compound & symmetry & method & result & observed \\
\hline
ZrNb7 & R-3m & r2SCAN & atomic volume 19 Å³/atom & - \\
LaLuCCl2 & P3m1 & r2SCAN+D4 & enthalpy of formation -1.7 eV/atom & - \\
RaCd2As2 & I4/mmm & r2SCAN+rVV10 & atomic volume 27 Å³/atom & - \\
RbSbF6 & R-3 & r2SCAN & calculated density 4.14 g/cm³; energy above the convex hull of competing phases -272 meV per atom; cohesive energy per atom 3.86 eV/atom & - \\
NbNiP & Pnma & r2SCAN & integrated solar absorptance A_sol of an optically flat surface 46 %; −ε1/ε2 at 633 nm 0.00; reflectivity at 633 nm 50 %; luminous transmittance in daylight (10 nm film) 23 %; ΔR between polarizations at 633 nm 5 points; average interband ε2 from 800 to 2500 nm 40.9 & - \\
NaMgBO3 & C2/m & r2SCAN, of the electrons alone, at long wavelengths & linear birefringence 0.094; refractive index n 1.509 & - \\
AgGaGeSe4 & I-4 & r2SCAN+rVV10 & static dielectric constant ε0 10 & - \\
MoPTe & P6_3/mmc & HSE06 & computed energy gap 1.3 eV & - \\
Ta2Ru3RhB4 & P1 & PBE & current spin polarization P (majority minus minority) 0.0 % & - \\
CsCu5S3 & Pmma & HSE06 & computed energy gap 1.2 eV & band gap = 1.41 eV (UV-vis diffuse reflectance) \\
Ba2TaSbO6 & Fm-3m & r2SCAN+rVV10 & ¹²¹Sb quadrupole coupling constant 0.00 mm/s & - \\
NbSe3 & Immm & r2SCAN+rVV10, for the best-conducting or the mean polarisation & lowest plasmon resonance energy (max-conductivity or avg. polarization) 20.13 eV & - \\
LiZnNb3O9 & P3c1 & at 0 K, r2SCAN & maximum clamped Pockels coefficient r^S 33.13 pm/V; clamped Pockels figure of merit n³r maximised over direction 381.9 pm/V; maximum ratio of clamped n³r to the dielectric constant in the field direction 10.11 pm/V & - \\
LuBiS2I2 & Pmmn & r2SCAN+D4, averaged at 300 K & average hole effective mass 0.56 mₑ & - \\
K2SiOTe2 & P2_1 & r2SCAN & atomic volume 32 Å³/atom & - \\
AgMoO2(AsO4) & Pca2_1 & r2SCANh & computed Eg^dir 2.62 eV; calculated density 5.04 g/cm³ & - \\